Computed values

Calculations on the (001) face of zinc gallium tin antimonide (ZnGaSnSb3) in No. 44 with the study of adsorption in HSE06 (starting from r2SCAN's structures) (remark: on one of two sides that nearly tie; at this coverage) yield a ΔE_H* (HSE06) of 1.01 eV and a difference in adsorption energies (H minus N) at the HSE06 level of -0.84 eV.
With PBEsol, we obtain for ordered Sr0.25Ca0.75NiS2O8 in No. 5 a largest atom-resolved magnetic moment of 1.58 Bohr magnetons, a net magnetization of 0.00 T and an energy advantage of parallel spin alignment over the best alternative arrangement of -9 meV per magnetic atom.
Calculations on rubidium iridium oxide (Rb2Ir3O8) in No. 166 with r2SCAN yield a formation energy per atom of -1.05 eV per atom.
Calculations on Al4GeTe4 in I-4 with HSE06 yield a calculated band gap of 2.24 eV.
Calculations on Ni3Bi2Se2 in R-3m with r2SCAN+rVV10 yield a volume per atom of 18.6 Å^3/atom. In the lab, Ni3Bi2Se2 (C2/m) shows a volume of 19.37 Å³/atom (diffraction).
With the study of a defect (r2SCAN+rVV10, against HSE06's band edges), we obtain for interstitial Na in Hg2CdTe2Se in Cmc21 an energy of formation of the defect with the Fermi energy at the gap centre, in the growth limit that favours it of -0.10 eV and an energy to form the interstitial from its elemental reservoir at a mid-gap Fermi level of -1.72 eV.
Calculations on a neutral oxygen monovacancy (V_O) in lanthanum samarium iron oxide (La3SmFe4O12) in No. 6 with r2SCAN+U (remark: 4f moments left out) yield a vacancy-induced Δμ_tot of 0.00 Bohr magnetons.
With r2SCANh, we obtain for lanthanum bismuth oxide (LaBi15O24) in No. 1 a magnetization M of 0.00 μ_B/atom.
With the study of doping limits (r2SCAN, against HSE06's band edges), we obtain for ferroelectric LiTaO3 in R3c an n-type dopability limit below the conduction-band minimum (CBM) of 0.33 eV.
With HSE06, we obtain for 3R-CuFeO2 a volume per atom of 11.4 Å^3/atom. Measurements on CuFeO2 (R-3m) find a volume of 11.41 Å³/atom (diffraction).
With r2SCAN, we obtain for the (100) face of strontium nickel tantalum oxide (Sr2NiTaO6) in No. 87 a surface energy γ of 1.33 J m-2.
Calculations on ordered InSe0.5S0.5 in No. 160 with HSE06 yield a calculated band gap of 1.27 eV.